With r2SCAN meta-GGA, we obtain for YPd2Be3 (Amm2) a mean atomic volume of 14.0 Å³/atom. Calculations on bixbyite indium sesquioxide with r2SCAN+rVV10 yield a mean atomic volume of 13.0 Å³/atom. Experimentally, it has a volume of 12.94 Å³/atom (diffraction). With r2SCAN+rVV10, we obtain for YP8I3 (P-1) a mean atomic volume of 28.9 Å³/atom. With HSE06 hybrid DFT, we obtain for CuZnPS4 (I-4) a mean atomic volume of 19.4 Å³/atom. Calculations on Sr4Cu3In2P5 (P-6m2) with HSE06 hybrid DFT yield a mean atomic volume of 22.8 Å³/atom. Calculations on Ta2Ru3RhB4 (P1) with GGA-PBE yield a mean atomic volume of 11.4 Å³/atom. With r2SCAN+rVV10, we obtain for GaB2F7 (Cm) a mean atomic volume of 13.6 Å³/atom. With r2SCAN+U, we obtain for copper(I) chromite (CuCrO2) (Pnma) a mean atomic volume of 10.3 Å³/atom. As measured, CuCrO2 (R-3m) has a volume of 10.91 Å³/atom (diffraction). With r2SCAN+rVV10, we obtain for CuPO2F2 (Cmcm) a mean atomic volume of 14.1 Å³/atom. Calculations on Na3NbO4 (C2/m) with r2SCAN meta-GGA yield a mean atomic volume of 11.8 Å³/atom. With r2SCAN meta-GGA, we obtain for barium monosilicide (BaSi) (Cmcm) a mean atomic volume of 31.6 Å³/atom. Experimentally, it has a volume of 30.97 Å³/atom (diffraction). Calculations on RbKLa2Ti4O12 (Amm2) with r2SCAN meta-GGA yield a mean atomic volume of 12.1 Å³/atom. With r2SCAN meta-GGA, we obtain for Ba2HoBiO6 (R-3) a mean atomic volume of 15.8 Å³/atom. Calculations on orthorhombic perovskite NaVF3 with r2SCAN+U yield a mean atomic volume of 12.2 Å³/atom. With r2SCAN+rVV10, we obtain for RbSrI3 (R-3) a mean atomic volume of 49.7 Å³/atom. With r2SCAN meta-GGA, we obtain for MgAgAlSb2 (P3m1) a mean atomic volume of 24.7 Å³/atom. With r2SCAN+rVV10, we obtain for hexagonal cadmium(II) telluride a mean atomic volume of 34.7 Å³/atom. Measurements on CdTe (F-43m) find a volume of 34.01 Å³/atom (diffraction). Calculations on wurtzite beryllium monosulfide with r2SCAN meta-GGA yield a mean atomic volume of 14.4 Å³/atom. Calculations on defect chalcopyrite CdAl2Te4 with r2SCAN meta-GGA yield a mean atomic volume of 33.1 Å³/atom. With r2SCAN meta-GGA, we obtain for Zn3ScGaO6 (R3m) a mean atomic volume of 11.5 Å³/atom. Calculations on Li3Pt2Sb2 (R-3m) (treated as non-magnetic) with r2SCAN meta-GGA yield a mean atomic volume of 17.5 Å³/atom. Calculations on Cs3InF6 (P21/c) with r2SCAN meta-GGA yield a mean atomic volume of 22.7 Å³/atom. With r2SCAN+rVV10, we obtain for KCu4P2 (P6_3/mmc) a mean atomic volume of 16.3 Å³/atom. With GGA-PBEsol, we obtain for Zr7Zn (Cmm2) a mean atomic volume of 21.3 Å³/atom. With r2SCAN meta-GGA, we obtain for GdMnOsH6 (F-43m) a mean atomic volume of 9.2 Å³/atom. Calculations on La3PdPt2Sn3 (P-62m) with r2SCAN meta-GGA yield a mean atomic volume of 24.0 Å³/atom. With r2SCAN meta-GGA, we obtain for half-Heusler ScPdBi a mean atomic volume of 22.6 Å³/atom. With r2SCAN meta-GGA, we obtain for Sr2CaMgSn2 (P-4m2) a mean atomic volume of 33.1 Å³/atom. With r2SCAN meta-GGA, we obtain for Y2TiSiO7 (Pm) a mean atomic volume of 13.5 Å³/atom. With r2SCAN meta-GGA, we obtain for LuHg3 (Cmcm) a mean atomic volume of 22.6 Å³/atom. With r2SCAN+rVV10, we obtain for IrSnAs (Pmn2_1) a mean atomic volume of 19.1 Å³/atom. With r2SCAN meta-GGA, we obtain for Ca7SCl12 (R-3) a mean atomic volume of 29.2 Å³/atom.